Calculated properties

compound, space group, case, functional, remark, highest Γ-point phonon frequency [1/cm], lab value
ordered In0.5Ga0.5Te, "P3m1, trigonal", +1.2% biaxial strain in the (0001) plane, PET-OMat-S+D3(BJ) (machine-learned potential), without LO-TO splitting, 236, -
zinc-blende CdS, -, +2.4% uniaxial strain along [111], DFT-LDA, without LO-TO splitting, 243, "CdS (F-43m): highest zone-centre phonon 246 cm⁻¹ (film, 4.1 nm, 100 K, in situ resonant Raman)"
Rb4Li2BiSb, "Amm2, orthorhombic", -3% uniaxial strain along [001], PET-OMat-S (machine-learned potential), without LO-TO splitting, 424, -
ordered HgSe0.4Te0.6, "I-4m2, tetragonal", -, r2SCAN meta-GGA, without LO-TO splitting, 152, -
Heusler MnCo2Si, -, -, DFT-LDA, without LO-TO splitting, 330, -
ordered Sr0.5Ca0.5O, "R-3m, rhombohedral", -3% biaxial strain in the (11-20) plane, r2SCAN meta-GGA, without LO-TO splitting, 479, -
GdGa3O6, "R3, rhombohedral", +2.4% uniaxial strain along [0001], PET-OMat-S (machine-learned potential), without LO-TO splitting, 620, -
TaS, P63/mmc, -, GGA-PBEsol, without LO-TO splitting, 395, -